Calculated properties

## GeSn$_{2}$N$_{4}$ (P2$_{1}$/m, monoclinic), under +1.8% shear between [100] and [010]
r2SCAN+D3(BJ) results
computed E$_{g}$: 1.0 eV

## 8H-SiC
DFT (LDA) results
V/N: 10 Å³/atom
experiment: volume = 10.34 Å³/atom (8-layer polytype, diffraction)

## HfIn$_{2}$CdO$_{6}$ (P$\bar{6}$m2, hexagonal)
SevenNet-l3i5 (machine-learned potential) results
remark: without LO-TO splitting
highest phonon wavenumber at q = 0 (without LO–TO splitting): 670 cm⁻¹

## SbB3P4 (R3m), at 3 GPa
PET-OMat-S (machine-learned potential) results
V/N: 14 Å³/atom